Simulation summary

Crystal, Space group, Case, Method, Remark, Result, measured
Zn₄TeO₇, F4̄3m, -, MACE-MPA-0 (machine-learned potential), -, formation energy -1.36 eV per atom, -
La4FeRu3Si4, I-42m, -, PBEsol, without LO-TO splitting, highest zone-center phonon 379 cm⁻¹, -
Na₂SrPbS₄, I4̄2m, -, PBEsol+D3(BJ), doubtful: it includes the strain energy of another functional's geometry, formation energy -1.11 eV per atom, -
HfGeO4, Cmmm, -, GW (G0W0 from PBE), -, calculated band gap 3.13 eV, -
ordered Ga₀.₅Al₀.₅, P3̄m1, "+3.6% biaxial strain in the (0001) plane, other dimensions held", PBE, -, "density of states within about 0.2 eV of the Fermi level 0.411 states/eV per atom; mean in-plane stress, positive in tension 4.084 GPa", -
TiOS, Cmmm, -, PBE, -, volume 14.4 Å³ per atom, -
IrCuNiAl3, P4mm, -, PET-OMat-S (machine-learned potential), -, lowest optical phonon at the zone centre (negative if imaginary) 99.36 cm⁻¹, -
ZrGe₂O₆, C222, -, MACE-MPA-0 (machine-learned potential), without LO-TO splitting, highest zone-center phonon 871 cm⁻¹, -
PbGeTi₂O₆, I4mm, -, PBE, -, calculated band gap 1.73 eV, -
CoAg, P4/nmm, -, PBE, -, longitudinal speed of sound in a polycrystal 4.298 km/s; transverse speed of sound in a polycrystal 2.136 km/s; elastic Debye temperature 292.8 K, -
magnesia, -, at 1.5 GPa, r2SCAN, -, lattice constant a 4.183 Å; density 3.656 g/cm³; mean distance to the nearest neighbour 2.092 Å; shortest distance from O to its first shell of neighbours 2.092 Å; longest distance from O to its first shell of neighbours 2.092 Å; change in volume -0.812 %, "MgO (Fm-3m) at ambient pressure: density = 3.58 g/cm³ (Irtran 5); MgO (periclase, Fm-3m) at ambient pressure: a = 4.2 Å (fully sintered)"
ordered In₀.₇₅Ga₀.₂₅P, P4̄3m, -, PBEsol, -, bulk modulus 70 GPa, -
ordered PbTe₀.₅Se₂.₅, C2/c, -, PBEsol, -, volume 28.1 Å³ per atom, -
body-centered cubic zirconium, -, at 1.5 GPa, r2SCAN, -, lattice constant a 3.560 Å; density 6.715 g/cm³; mean distance to the nearest neighbour 3.083 Å; shortest distance from Zr to its first shell of neighbours 3.083 Å; longest distance from Zr to its first shell of neighbours 3.083 Å; change in volume -1.635 %, "Zr (BCC, Im-3m) at ambient pressure: a = 3.609 Å (above 862 C); Zr (β, bcc, Im-3m) at ambient pressure: density = 6.44 g/cm³ (high-temperature phase)"
ordered CsPbCl₁.₅Br₁.₅, P4̄m2, -, PBE, -, calculated smallest direct gap 1.973 eV, "CsPbCl1.5Br1.5 (alloy, Pnma): band gap = 2.72 eV"
Nb4N5, I4/m, -, PET-OMAD-S (machine-learned potential), -, volume 11.1 Å³ per atom, volume = 11.28 Å³/atom (diffraction)